a learned potential, on a structure that the potential relaxed and DFT didn't gives Ni2PdBe2 (I4mm) a volume of the MLFF-optimized structure without DFT optimization of 9.99 Å^3/atom, a MLIP formation energy (MLIP-relaxed structure, no DFT relaxation) of -0.406 eV atom⁻¹ and a MLIP energy above competing phases (MLIP-relaxed structure, no DFT relaxation) of 39 meV/atom.

a learned potential, on a structure that the potential relaxed and DFT didn't gives Cd2CoRuO6 (R3) a volume of the MLFF-optimized structure without DFT optimization of 11.39 Å^3/atom, a MLIP formation energy (MLIP-relaxed structure, no DFT relaxation) of -1.147 eV atom⁻¹ and a MLIP energy above competing phases (MLIP-relaxed structure, no DFT relaxation) of 48 meV/atom.

a learned potential, on a structure that the potential relaxed and DFT didn't gives CuHgS4 (P2/m) a volume of the MLFF-optimized structure without DFT optimization of 18.77 Å^3/atom, a MLIP formation energy (MLIP-relaxed structure, no DFT relaxation) of -0.075 eV atom⁻¹ and a MLIP energy above competing phases (MLIP-relaxed structure, no DFT relaxation) of 93 meV/atom.

a learned potential, on a structure that the potential relaxed and DFT didn't gives Ba2VO4 (I4/mmm) a volume of the MLFF-optimized structure without DFT optimization of 14.86 Å^3/atom, a MLIP formation energy (MLIP-relaxed structure, no DFT relaxation) of -2.980 eV atom⁻¹ and a MLIP energy above competing phases (MLIP-relaxed structure, no DFT relaxation) of 11 meV/atom.

a learned potential, on a structure that the potential relaxed and DFT didn't predicts that Ce2WO7 (P4/nmm) has a volume of the MLFF-optimized structure without DFT optimization of 12.18 Å^3/atom, a MLIP formation energy (MLIP-relaxed structure, no DFT relaxation) of -3.009 eV atom⁻¹ and a MLIP energy above competing phases (MLIP-relaxed structure, no DFT relaxation) of 167 meV/atom.

a learned potential, on a structure that the potential relaxed and DFT didn't gives La2TcO5 (C2/m) a volume of the MLFF-optimized structure without DFT optimization of 14.94 Å^3/atom, a MLIP formation energy (MLIP-relaxed structure, no DFT relaxation) of -2.987 eV atom⁻¹ and a MLIP energy above competing phases (MLIP-relaxed structure, no DFT relaxation) of 11 meV/atom.

a learned potential, on a structure that the potential relaxed and DFT didn't gives Li4SbO5 (P-1) a volume of the MLFF-optimized structure without DFT optimization of 9.32 Å^3/atom, a MLIP formation energy (MLIP-relaxed structure, no DFT relaxation) of -1.974 eV atom⁻¹ and a MLIP energy above competing phases (MLIP-relaxed structure, no DFT relaxation) of 57 meV/atom.

a learned potential, on a structure that the potential relaxed and DFT didn't predicts that Na4SiO4 (P1) has a volume of the MLFF-optimized structure without DFT optimization of 13.63 Å^3/atom, a MLIP formation energy (MLIP-relaxed structure, no DFT relaxation) of -2.294 eV atom⁻¹ and a MLIP energy above competing phases (MLIP-relaxed structure, no DFT relaxation) of 85 meV/atom. Measurements on Na4SiO4 (P-1) find a volume of 12.71 Å³/atom (diffraction) and a formation enthalpy of -507.25 kcal/mol, or -2.4441 eV/atom (298 K).